InGa₃AlAs₅ (Imm2), Imm2 ordering, 40% unlike pairs by MACE-MPA-0 (machine-learned potential) => volume 24.8 Å³/atom
WMoTe₄, ultrathin sheet by r2SCAN meta-GGA => density of states within about 0.2 eV of the Fermi level 0.123 states/eV per atom
Hf3Sn3N8 (P-6), at 10 GPa by GLLB-SC => calculated band gap 2.26 eV
HfPtS₄ (P2/m), +2% biaxial (100) strain at constant perpendicular cell length by vdW-DF-C09 => lowest optical phonon at the zone centre (negative if imaginary) -78.71 cm⁻¹
CoRuGeSi (Pmn2₁), lattice fixed to that of CoNiGeSi by DFT (PBE) => density of states within about 0.2 eV of the Fermi level 0.832 states/eV per atom
MgZnO₂ (P3m1), +3% biaxial (0001) strain at constant perpendicular cell length by DFT (PBEsol) => mean distance to the nearest neighbour 2.014 Å, shortest distance from Mg to its first shell of neighbours 2.011 Å, longest distance from Mg to its first shell of neighbours 2.027 Å
ilmenite TiFeO₃, [1-100], [0001] shear strain component = +4.5% by DFT (PBEsol) => net magnetic moment 0.80 μB/atom
alpha-Sr2VO4 (I4/mmm), +1.5% biaxial strain in the (110) plane by r2SCAN meta-GGA => volume 13.4 Å³/atom; vs measured: unstrained Sr2VO4 (I4/mmm): volume = 13.22 Å³/atom (diffraction)
Hg3S2Se (Cm) by DFT (PBE) => volume 28.3 Å³/atom
Ti₅Al₂C₃ (R-3m), uniaxial strain ∥ [0001]: +1% by DFT (PBE) => volume 13.3 Å³/atom
RuCo2NiSi8 (P2/m), -2.4% biaxial strain in the (100) plane by DFT (PBEsol) => density of states within about 0.4 eV of the Fermi level 0.357 states/eV per atom
Sr2HfPbO6 (Fm-3m) by DFT (PBE) (remark: doubtful) => hole mass (harmonic mean over directions) 1.293 m_e